r²SCAN run on tetragonal Cu3MnS4 (copper manganese sulfide) (I-42m, no. 121) finished: nearest-neighbour Cu–S distance = 2.26 Å, nearest-neighbour Mn–S distance = 2.26 Å
r²SCAN run on orthorhombic intermetallic LaRuCu (Imma, no. 74) finished: C11 = 133 GPa, C12 = 121 GPa, C13 = 99.9 GPa, C22 = 175 GPa, C23 = 89.8 GPa, C33 = 137 GPa
r²SCAN run on orthorhombic intermetallic Sc8FeBi2 (Immm, no. 71) finished: V/N = 22.4 Å^3/atom
r²SCAN run on tetragonal intermetallic Gd2Ag (I4/mmm, no. 139) finished: V/N = 27.3 Å^3/atom
r²SCAN run on monoclinic intermetallic HfTaNb4 (C2/m, no. 12) finished: average net Bader charge per Hf atom = 0.71 e, average net Bader charge per Ta atom = -0.21 e, average net Bader charge per Nb atom = -0.12 e
r²SCAN run on BaAgF6 (P-1) finished: C45 = 4.5 GPa, C46 = 2.4 GPa, C56 = 7.3 GPa
r²SCAN + spin-orbit coupling run on monoclinic C8H6Br2Cu2N4 (P2_1/c, no. 14) finished: r2SCAN gap with SOC = 0.81 eV
r²SCAN+rVV10 run on C12H24Br2FeN24O6 (P-1) finished: V/N = 9.8 Å^3/atom; vs experiment: volume = 10.51 Å³/atom (173 K, diffraction)
r²SCAN+U run on Ni3PtO6 (P21/c) finished: g(E_F) = 0.31 per eV per atom
r²SCAN+U+rVV10 run on trigonal NiS2O6F2 (P-3, no. 147) finished: N_v at 300 K = 5.7e+20 cm^-3, energy separation to the next valence band of the same spin = 0.15 eV, energy spacing ΔE between the α- and β-spin valence-band tops = 0.33 eV
r²SCAN run on orthorhombic Cu6GaGe (copper gallium germanide) (Pmm2, no. 25) (remark: metallic, and in good metals electrons carry most of the heat) finished: bulk modulus divided by modulus of rigidity = 2.70, longitudinal speed of sound = 4.97 km s⁻¹, transverse speed of sound = 2.47 km s⁻¹, average sound velocity = 2.78 km s⁻¹, Debye temperature = 359 K, κ_ph,min = 1.0 W m⁻¹ K⁻¹
r²SCAN run on tetragonal intermetallic Ba2LaPd (P4/nmm, no. 129) finished: nearest-neighbour La–Pd distance = 2.94 Å, nearest-neighbour Ba–Pd distance = 3.16 Å, closest Ba–Ba contact distance = 4.27 Å
r²SCAN run on tetragonal intermetallic La2Cu3AgGa4 (P-4m2, no. 115) finished: resistivity–mean free path product along the worst axis = 16.2 ×10⁻¹⁶ Ω m²
r²SCAN+rVV10 run on trigonal intermetallic Ba3SrCu4 (P3m1, no. 156) finished: g(E_F) = 0.52 per eV per atom
r²SCAN+rVV10 run on rhombohedral CaYbPBr (R3m, no. 160) finished: plasma frequency = 0.88 eV, Fermi-surface rms average of v_F = 1.54 ×10⁵ m/s, ρ_0λ product = 176 ×10⁻¹⁶ Ω m², ħω_p,min = 0.79 eV, maximum Drude plasma frequency = 0.92 eV, figure of merit ρλ along the optimal transport axis = 157 ×10⁻¹⁶ Ω m²
r²SCAN run on orthorhombic intermetallic Y3Ag5Al6 (Immm, no. 71) finished: plasma frequency = 3.68 eV, Fermi-surface rms average of v_F = 4.93 ×10⁵ m/s, ρ_0λ product = 19.5 ×10⁻¹⁶ Ω m², ħω_p,min = 2.48 eV, maximum Drude plasma frequency = 4.65 eV, figure of merit ρλ along the optimal transport axis = 12.5 ×10⁻¹⁶ Ω m²
r²SCAN+rVV10 run on CsTlSnBr6 (P312) finished: calculated smallest direct gap = 2.16 eV, calculated band gap including spin-orbit coupling = 1.95 eV
r²SCAN run on orthorhombic intermetallic Ir4Pt (Immm, no. 71) finished: imaginary part of the interband dielectric function at 0.5 eV = 196, imaginary part of the interband dielectric function at 0.75 eV = 97, imaginary part of the interband dielectric function at 1 eV = 57, imaginary part of the interband dielectric function at 1.25 eV = 42, imaginary part of the interband dielectric function at 1.5 eV = 37, imaginary part of the interband dielectric function at 2 eV = 31
r²SCAN run on monoclinic intermetallic La2PdAg (P2_1/m, no. 11) finished: closest Ag–Ag contact distance = 2.96 Å, nearest-neighbour La–Pd distance = 3.07 Å
r²SCAN+rVV10 run on hexagonal intermetallic Au2InBi2 (P6_3/mmc, no. 194) finished: g(E_F) = 0.37 per eV per atom
r²SCAN shifted to the HSE06 gap run on rhombohedral Cr3RhS6 (chromium rhodium sulfide) (R-3, no. 148) finished: n(0) = 3.75, high-frequency dielectric constant ε_∞ = 14.1, refractive index at a wavelength of 589 nm = 3.61, zero-frequency electronic birefringence Δn(0) = 0.246, Δn(589 nm) = 0.008, photon energy at which the direct absorption coefficient reaches 1 μm⁻¹ = 1.18 eV
HSE06 run on hexagonal Ba2CuAuP2 (barium copper gold phosphide) (P-6m2, no. 187) finished: calculated band gap including spin-orbit coupling = 0.00 eV
r²SCAN+rVV10 run on rhombohedral Y2AgSe (yttrium silver selenide) (R-3m, no. 166) finished: nearest-neighbour Y–Se distance = 2.89 Å, nearest-neighbour Y–Ag distance = 2.97 Å
r²SCAN run on orthorhombic intermetallic Cr3Ni (Cmmm, no. 65) finished: plasma frequency = 2.76 eV, Fermi-surface rms average of v_F = 2.23 ×10⁵ m/s, ρ_0λ product = 16.3 ×10⁻¹⁶ Ω m², ħω_p,min = 2.29 eV, maximum Drude plasma frequency = 3.31 eV, figure of merit ρλ along the optimal transport axis = 11.4 ×10⁻¹⁶ Ω m²
r²SCAN+rVV10 run on tetragonal K2BeSnS4 (potassium beryllium tin sulfide) (I-4, no. 82) finished: V/N = 24.4 Å^3/atom
r²SCAN run on orthorhombic intermetallic Y6Ag5Sn (Immm, no. 71) finished: shear modulus of elasticity = 28.2 GPa, Young's modulus (Y) = 74.7 GPa, Poisson's coefficient ν = 0.32, volumetric mass density = 6.76 g/cm^3, bulk modulus of elasticity = 70.8 GPa, universal anisotropy index A^U = 0.45
r²SCAN run on tetragonal intermetallic NiRhIn2 (P4/mmm, no. 123) finished: nickel electric field gradient (V_zz) = 0.45 ×10²¹ V/m², EFG asymmetry parameter η at the Ni site = 0.00, magnitude of C_Q(Ni) = 1.75 MHz, max. NQR freq. (Ni) = 0.873 MHz, rhodium electric field gradient (V_zz) = 0.29 ×10²¹ V/m², EFG asymmetry parameter η at the Rh site = 0.00
r²SCAN+rVV10 run on monoclinic Pb2ZnCl6 (lead zinc chloride) (C2/c, no. 15) finished: average net Bader charge per Pb atom = 1.36 e, average net Bader charge per Zn atom = 1.19 e, average net Bader charge per Cl atom = -0.65 e
HSE06 run on tetragonal Ni2FeGe (nickel iron germanide) (P4/mmm, no. 123) finished: calculated E_gap = 0.00 eV
r²SCAN+rVV10 run on orthorhombic ScSe5 (scandium selenide) (Cmcm, no. 63) finished: imaginary part of the interband dielectric function at 3 eV = 3.8, imaginary part of the interband dielectric function at 5 eV = 6.9
r²SCAN+rVV10 shifted to the HSE06 gap run on C8H12Li2N2O13 (P21/m) finished: n (λ = 589 nm, E at 28° to a) = 1.47, index of refraction along b at a wavelength of 589 nm = 1.80, 589 nm refractive index for polarization 38° off the c-axis = 1.83
r²SCAN run on orthorhombic intermetallic K2CdPb (Cmcm, no. 63) finished: bulk modulus B = 14 GPa